## ordered K0.5Na0.5Mg0.75Zn0.25P (space group Fmm2, No. 42)
AM05 results
remark: doubtful
hole mass (harmonic mean over directions): 0.699 m_e

## AgCuAlGaTe4 (space group I-4)
optB88-vdW results
formation energy: -0.3 eV per atom

## 27R-SiC (space group R3m)
MACE-MPA-0 (machine-learned potential) results
remark: without LO-TO splitting
highest zone-center phonon: 872 cm⁻¹
expt.: SiC (3-layer polytype, F-43m): highest zone-centre phonon = 795 cm⁻¹ (Raman)

## wolframite-type InO4Ta, under biaxial strain of -1% in the (001) plane
DFT-r2SCAN results
remark: without LO-TO splitting
highest zone-center phonon: 833 cm⁻¹
expt.: unstrained InO4Ta (P2/c): highest zone-centre phonon = 829 cm⁻¹ (powder, Raman scattering)

## Ir3Si (space group I4/mcm, No. 140)
DFT-HSE06 results
density of states within about 0.4 eV of the Fermi level: 0.380 states/eV per atom

## InGaAsSb (space group Pmm2), -4.5% uniaxial strain along [100], other dimensions held
DFT-r2SCAN results
energy relative to the unstrained cell: 19.39 meV/atom
uniaxial stress, positive in tension: -4.952 GPa

## Ga3Ge3LuO14Si (space group C2/m, No. 12)
DFT-r2SCAN results
formation energy: -2.1 eV per atom

## S2Sn (space group Fd-3m, No. 227)
DFT-r2SCAN results
remark: without LO-TO splitting
highest zone-center phonon: 322 cm⁻¹
expt.: S2Sn (P-3m1): highest zone-centre phonon = 339 cm⁻¹ (single crystal, room-temperature far-infrared reflectivity)

## AgGaMg2S4 (space group I-42m, No. 121)
DFT-r2SCAN results
mean electronic relative permittivity: 4.767
long-wavelength refractive index (mean over directions): 2.183
birefringence (extraordinary less ordinary index): -0.063

## Zn4S3Te (space group P-4m2)
B1WC results
theoretical smallest direct gap: 2.081 eV

## CsS2Sc (space group P63/mmc, No. 194), uniaxial strain ∥ [1-100]: -4.5%
MACE-MPA-0+D3(BJ) (machine-learned potential) results
energy relative to the unstrained cell: 11.74 meV/atom
uniaxial stress, positive in tension: -3.241 GPa

## MoTe4Ti (space group P-6m2, No. 187)
DFT (LDA) results
remark: without LO-TO splitting
highest zone-center phonon: 287 cm⁻¹